Simulation summary

K6O2S (P-31m, No. 162) (at 6 GPa) was studied in rev-vdW-DF2, where its cell volume per atom equals 22.7 Å³/atom.

Within GFN1-xTB (tight binding), Cu (Fm-3m) is found to have a cell volume per atom of 14.0 Å³/atom. In the lab, it shows a volume of 11.81 Å³/atom (diffraction).

Within GLLB-SC, NiAs-type BaO (P63/mmc) (-3% biaxial strain in the (11-20) plane, other dimensions held) is found to have a calculated bandgap energy of 5.15 eV. Experimentally, unstrained BaO (Fm-3m) has a band gap of 3.95 eV.

Within PET-OMat-S (machine-learned potential), La4SnSeS2 (I-4m2) is found to have a cell volume per atom of 28.9 Å³/atom.

AgInCl4 (I-4, No. 82) (at the lattice parameters of NaInCl4) was studied in DFT-r2SCAN (remark: without LO-TO splitting), where its ω_max(Γ) equals 318 cm⁻¹.

Within DFT-HSE06, Mg3BeSeTe3 (Pmm2) is found to have an E_f of -0.96 eV atom⁻¹.

HgCd2Se3 (Cc, No. 9) was studied in DFT-r2SCAN, where its E_f equals -0.59 eV atom⁻¹.

CuCd2InSe4 (Cm, No. 8) was studied in SevenNet-0 (machine-learned potential), where its cell volume per atom equals 27.7 Å³/atom.

Within DFT (LDA), LaSeO3Cl (P21/m, No. 11) is found to have a Voigt–Reuss–Hill shear modulus of 11.77 GPa, an E_Hill of 32.21 GPa, a ν (Hill average) of 0.369, a longitudinal sound speed in the polycrystalline material of 3.906 km/s and a transverse sound velocity v_t of the polycrystalline aggregate of 1.782 km/s.

Within DFT-PBEsol, ordered Sc0.375In0.375Ga0.25N (P2/m, No. 10) (remark: without LO-TO splitting) is found to have an ω_max(Γ) of 627 cm⁻¹.

Within DFT-HSE06, Pt5SnP (P4/mmm, No. 123) (remark: without LO-TO splitting) is found to have an ω_max(Γ) of 354 cm⁻¹.

Within SevenNet-0 (machine-learned potential), Hf3Mn2Pd (P4/mmm, No. 123) is found to have a C44 of 31.32 GPa, a ν (Hill average) of 0.394, a longitudinal sound speed in the polycrystalline material of 4.055 km/s, a transverse sound velocity v_t of the polycrystalline aggregate of 1.696 km/s and a Debye temperature from elastic wave velocities of 224.0 K.

Pt3TeS4Se (R3) was studied in rVV10, where its E_f equals -0.41 eV atom⁻¹.

ordered Ba0.5Sr0.5AgP (P-3m1, No. 164) was studied in DFT-PBEsol (remark: without LO-TO splitting), where its ω_max(Γ) equals 241 cm⁻¹.

Within DFT-HSE06, mercury telluride (P42/mnm, No. 136) is found to have a calculated bandgap energy of 0.00 eV. Measurements on HgTe (phase not stated) find a band gap of 0.0 eV (zero-gap material).

Within DFT-HSE06, NiW3B4 (Cm, No. 8) is found to have an average DOS within approximately ±0.2 eV of the Fermi level of 0.245 states/eV per atom.

TiMo2SiC4 (P3m1, No. 156) was studied in DFT-PBEsol, where its average DOS within approximately ±0.2 eV of the Fermi level equals 0.541 states/eV per atom.

MnV2O4 (Fd-3m, No. 227) was studied in DFT-r2SCAN (remark: not the ground state), where its magnetic moment per atom equals 1.29 μB per atom. Experiment gives it a saturation moment per atom of 0.293 μB (spinel).

Li4SrAs2 (R-3m) (on the lattice of Li4SrP2) was studied in DFT-r2SCAN, where its average nearest-neighbor distance equals 2.604 Å and its avg. NN distance at the As site (7 neighbors) equals 2.601 Å.

Mg2SO (Cmmm, No. 65) (shear strain of +5.4% between the [010] and [100] directions) was studied in DFT-PBEsol, where its energy difference ΔE with respect to the unstrained lattice equals 1.870 meV/atom and its shear stress equals 0.650 GPa.

Ti5Pd (Cmmm, No. 65) (+2% axial strain in the [100] direction) was studied in DFT-r2SCAN, where its lattice parameter a equals 4.498 Å, its b equals 13.84 Å, its unit-cell parameter c equals 3.188 Å, its ρ_calc equals 5.786 g/cm^3, its average nearest-neighbor distance equals 2.734 Å and its minimum first-shell coordination distance d_min of Pd equals 2.704 Å.

Sr6As3ICl2 (C2/m) was studied in PBEsol+D3(BJ) (remark: doubtful: it includes the strain energy of another functional's geometry), where its enthalpy of mixing ΔH_mix from the R-3m end members Sr2AsCl and Sr2AsI equals 16.58 meV/atom.

gallium arsenate (Cmmm, No. 65) was studied in BLYP, where its average electron effective mass equals 0.23 m_0.

CaMnRhP2 (I-4m2, No. 119) was studied in MACE-MPA-0 (machine-learned potential), where its E_f equals -0.92 eV atom⁻¹.

BaNiF6 (R-3m) was studied in DFT-HSE06, where its cell volume per atom equals 13.8 Å³/atom.

Within r²SCAN+rVV10, ZrNbTiN3 (P-3m1, No. 164) is found to have an average DOS within approximately ±0.4 eV of the Fermi level of 0.294 states/eV per atom.

Within WC, magnesium sulfide (P63mc, No. 186) (remark: doubtful: it includes the strain energy of another functional's geometry) is found to have an energy difference ΔE with respect to the P42/mnm phase of -23.58 meV/atom.

Within DFT-PBEsol, AuSnSb2 (Cmmm, No. 65) (remark: without LO-TO splitting) is found to have an ω_max(Γ) of 141 cm⁻¹.

ordered Si0.5Ge0.5 (P-6m2, No. 187) was studied in DFT-HSE06 (remark: without LO-TO splitting), where its ω_max(Γ) equals 475 cm⁻¹. Experiment gives Si0.5Ge0.5 (diamond-type random alloy, Fd-3m) a highest zone-centre phonon of 490 cm⁻¹ (film, 300 K, Raman scattering).

TaMo3 (Fm-3m, No. 225) was studied in PBEsol+SOC, where its E_f equals -0.12 eV atom⁻¹.

Within r²SCAN+D3(BJ)-ATM, RbPtO6Cl (P312) is found to have a cell volume per atom of 14.5 Å³/atom.

Within DFT-HSE06, alumina (R3m, No. 160) (remark: doubtful: it includes the strain energy of another functional's geometry) is found to have an E_f of -3.09 eV atom⁻¹. Measurements on Al2O3 (rhombohedral, R-3c) find a formation enthalpy of -1675.7 kJ/mol (298 K).